Calculated properties

compound  symmetry  system  experiment  theory  remark  result
ScGaAlN3  P3m1  -  -  MS2  -  calculated band-gap energy 1.70 eV
CoSb2  Pa-3  -  -  DFT-r2SCAN  doubtful: it includes the strain energy of another functional's geometry  energy difference ΔE with respect to the Pnnm phase 172.1 meV/atom
ordered CdS0.5Se0.5  P3m1  -  -  DFT-HSE06  -  calculated direct gap E_g,dir 1.774 eV
KScZr2O6 (potassium scandium zirconium oxide)  Amm2  under 4 GPa  -  DFT-PBEsol  -  calculated band-gap energy 3.49 eV
dicopper selenide (Cu2Se)  F-43m  -  volume = 16.60 Å³/atom (diffraction)  PET-MAD-S 1.6 (machine-learned potential)  -  volume per atom 15.8 Å³/atom
PtTe (platinum telluride)  R-3m  biaxial ε_∥ = -3.6%, (10-10) plane  -  optB88-vdW  -  D(E) averaged from about 0.2 eV below to about 0.2 eV above E_F 0.524 states/eV per atom; average v_F 7.384 10⁵ m/s; strain energy per atom 17.48 meV/atom; mean in-plane stress (negative in compression) -3.227 GPa
rock-salt tantalum(IV) carbide  Fm-3m  -  -  SCAN  without LO-TO splitting  highest Γ-point phonon frequency 531 cm^-1
SnSi2CGe2  Imm2  -  -  DFT (LDA)  -  ΔE_f 0.18 eV per atom
CdHgBr2I2  P-4m2  +3% biaxial strain in the (001) plane  -  PBE+D3(BJ)  -  volume per atom 37.0 Å³/atom
ScBN2  P3m1  -  -  PBE0  -  calculated direct gap E_g,dir 3.929 eV
ordered Ge0.875Sn0.125  Cm  -  -  DFT-PBEsol  -  Sn-site bond length averaged over the 4 nearest neighbours 2.604 Å
strontium hafnium oxide (SrHfO3)  P4/mbm  biaxial ε_∥ = -1.5%, (110) plane  -  DFT-PBEsol  without LO-TO splitting  highest Γ-point phonon frequency 802 cm^-1